DFT results

AlV (Cm) / HSE06 hybrid DFT / density of states within about 0.2 eV of the Fermi energy: 0.498 states/eV per atom
CsCl2 (C2/m), on the lattice of CsBr2 / HSE06 hybrid DFT / wavenumber of the lowest-lying optical phonon at the Brillouin zone centre (negative if imaginary): 24.92 cm^-1
SrSbAs2 (C2/m) / r2SCAN+D3(BJ) (remark: doubtful: the gap is so narrow that the bands may be inverted) / electron effective mass m*: 0.30 m_e
Ga2NiSe4 (P-42m) / AM05 / ΔE_f: -0.4 eV per atom
YSi2TaO8 (I-4m2) / DFT (PBEsol) / polarization-averaged long-wavelength refractive index: 2.045 / linear birefringence (e-ray index minus o-ray index): 0.083
ZnIrMo (P4mm) / MS1 / volume per atom: 14 Å³/atom
Lu2WO6 (I-42m) / r2SCAN meta-GGA / calculated lowest direct bandgap: 4.562 eV
BeO (P42/mnm), +2% biaxial strain in the (110) plane, other dimensions held / MGGAC / calculated lowest direct bandgap: 8.117 eV [expt.: unstrained BeO (P63mc): band gap = 10.6 eV]
Al3B2NAs4 (R3m) / MACE-MPA-0 (machine-learned potential) / ΔE_f: -0.2 eV per atom
K3Cd2Cl7 (I4/mmm) / HSE06 hybrid DFT / calculated lowest direct bandgap: 4.384 eV
ilmenite-type MnNaCl3, +3% biaxial strain in the (11-20) plane / revM11 / largest single-site spin moment (m_max): 4.633 μB
Au5Mn (Cmmm) / PET-OMat-S (machine-learned potential) / bulk modulus B_0: 128 GPa
InAlLa6C2 (Fm-3m) / DFT (PBEsol) / bulk modulus B_0: 60 GPa
AlGaNi (F-43m) / r2SCAN meta-GGA (remark: without LO-TO splitting) / top zone-centre optical mode: 289 cm^-1
InZn2Pt (I-4m2) / SevenNet-0 (machine-learned potential) / elastic stiffness c11: 113.6 GPa / elastic stiffness c12: 102.5 GPa / elastic stiffness c13: 111.9 GPa / elastic stiffness c33: 186.8 GPa / elastic stiffness c44: 15.42 GPa
GeN3Cl (P21/m) / r2SCAN meta-GGA (remark: doubtful: it relaxed to a cell whose proportions differ from the given one's by over 8%) / wavenumber of the lowest-lying optical phonon at the Brillouin zone centre (negative if imaginary): 46.70 cm^-1 / mean clamped-ion dielectric constant: 3.627 / polarization-averaged long-wavelength refractive index: 1.904
NbRuBi (F-43m) / DFT (PBEsol) / static ε_r: 41
CrBaF6 (R-3m) / DFT (PBEsol) (remark: without LO-TO splitting) / top zone-centre optical mode: 604 cm^-1
BeMnGeSiAs4 (I-4) / HISS / largest single-site spin moment (m_max): 4.452 μB
Co2Si (P-62m) / HSE06 hybrid DFT / calculated E_g: 0.0 eV [expt.: Co2Si (Pnma): band gap = 0 eV (metallic, no gap)]
AuSc2Mg (P4/mmm) / HSE06 hybrid DFT / volume per atom: 21 Å³/atom
CdI2-type SiS2, -1.5% biaxial strain in the (0001) plane / BEEF-vdW / volume per atom: 19 Å³/atom [expt.: unstrained SiS2 (I-42d): volume = 21.34 Å³/atom (diffraction)]
GaInSe3 (P63/mmc) / MACE-MPA-0 (machine-learned potential) / wavenumber of the lowest-lying optical phonon at the Brillouin zone centre (negative if imaginary): -90.33 cm^-1
GaIn6AlN8 (P3m1) / PET-OMAD-S (machine-learned potential) / wavenumber of the lowest-lying optical phonon at the Brillouin zone centre (negative if imaginary): 37.02 cm^-1 / average κ_L at 300 K: 43.33 W/mK / in-plane (⊥ c) lattice thermal conductivity at 300 K: 50.78 W/mK / lattice thermal conductivity parallel to c (300 K): 28.43 W/mK / average lattice thermal conductivity of the isotopically pure crystal at 300 K: 43.81 W/mK